Within r²SCAN+rVV10, orthorhombic palladium chloride (PdCl$_{2}$) in Cmcm, orthorhombic is found to have a volume of 22.9 Å³/atom. In the lab, PdCl2 (Pnnm) shows a volume of 23.33 Å³/atom (diffraction).
Within r²SCAN+rVV10, monoclinic Tl$_{3}$SnSbSe$_{4}$ in Cm, monoclinic is found to have a volume of 30.7 Å³/atom.
Within r²SCAN+U, monoclinic chromium fluoride (Cr$_{3}$F$_{7}$) in C2/m, monoclinic is found to have a formation energy of -2.81 eV/atom.
rhombohedral Na$_{2}$TiTeO$_{6}$ in R-3, rhombohedral was studied in r²SCAN, where its net magnetic moment equals 0.00 μB/atom.
Within r²SCAN+U, triclinic iron oxide (Fe$_{7}$O$_{8}$) in P-1, triclinic is found to have a volume of 10.6 Å³/atom.
CaFeO3 in R-3c was studied in r²SCAN+U, where its density equals 4.46 g/cm³ and its states at Fermi level equals 0.11 per eV per atom.
Within r²SCAN+rVV10, hexagonal GeSb4Te7 in P-3m1 is found to have a volume of 31.7 Å³/atom.
rhombohedral sodium silver fluoride (NaAg$_{2}$F$_{3}$) in R-3m, rhombohedral was studied in r²SCAN, where its volume equals 13.6 Å³/atom.
Ba3CdHf4O12 in Amm2 was studied in HSE, where its formation energy equals -3.19 eV/atom.
tetragonal Zr$_{2}$Co intermetallic in I4/mcm, tetragonal was studied in GGA-PBE, where its formation energy equals -0.27 eV/atom. Experiment gives it a formation enthalpy of -79.19 kJ/mol (298 K, direct synthesis calorimetry).
tetragonal IrPtCu$_{2}$Zn$_{4}$ intermetallic in P4/mmm, tetragonal was studied in r²SCAN, where its shear modulus equals 58 GPa and its Young's modulus equals 157 GPa.
Within r²SCAN+rVV10, cubic HfAuAl intermetallic in F-43m, cubic is found to have a calculated band gap of 0.81 eV.
Cs2AgFeCl6 in Fm-3m was studied in HSE, where its largest atomic moment equals 4.10 μB, its magnetisation equals 0.00 T and its lead of parallel spins over the best other order equals -23 meV per magnetic atom. Experiment gives it an ordered moment of 3.5 μB (for Fe, 1.5 K, neutron powder diffraction).
Within HSEsol, monoclinic yttrium cadmium selenide (Y$_{2}$CdSe$_{4}$) in P2/m, monoclinic is found to have a formation energy of -1.67 eV/atom.
orthorhombic thallium mercury bromide (TlHgBr$_{3}$) in Cmcm, orthorhombic was studied in r²SCAN+rVV10, where its formation energy equals -0.71 eV/atom.
Within r²SCAN, NiTi2N3 in C2/m is found to have a volume of 10.7 Å³/atom.
beta-NbON was studied in r²SCAN, where its electronic permittivity by r2SCAN equals 9.40.
Within r²SCAN, BeSO4 in P-43n is found to have a formation energy of -1.97 eV/atom. Experiment gives BeSO4 (α, I-4) a formation enthalpy of -288.05 kcal/mol, or -2.0818 eV/atom (298 K).
Within r²SCAN+rVV10, tetragonal CaSb$_{2}$O$_{4}$ in P4/mmm, tetragonal is found to have a formation energy of -1.98 eV/atom.
hexagonal holmium aluminum carbide (HoAl$_{3}$C$_{3}$) in P6$_{3}$/mmc, hexagonal was studied in GGA-PBE, where its density equals 5.32 g/cm³, its energy above competing phases equals -59 meV/atom and its states at Fermi level equals 0.02 per eV per atom.
monoclinic strontium nickel platinum oxide (SrNi$_{2}$PtO$_{6}$) in C2, monoclinic was studied in r²SCAN, where its largest atomic moment equals 1.61 μB, its magnetisation equals 0.00 T and its lead of parallel spins over the best other order equals -3 meV per magnetic atom.
monoclinic lithium nickel oxide (LiNiO$_{2}$) in C2/m, monoclinic was studied in r²SCAN+U+rVV10, where its formation energy equals -1.45 eV/atom. Experiment gives LiNiO2 (R-3m) a formation enthalpy of -593.2 kJ/mol (powder, 298 K, high-temperature oxide melt drop solution calorimetry).
Within r²SCAN, Na3TlF6 in C2/m is found to have a formation energy of -2.56 eV/atom.
orthorhombic lanthanum platinum silicide (LaPtSi) in Imm2, orthorhombic was studied in r²SCAN, where its density equals 9.58 g/cm³, its cohesive energy equals 5.93 eV/atom and its states at Fermi level equals 0.415 per eV per atom.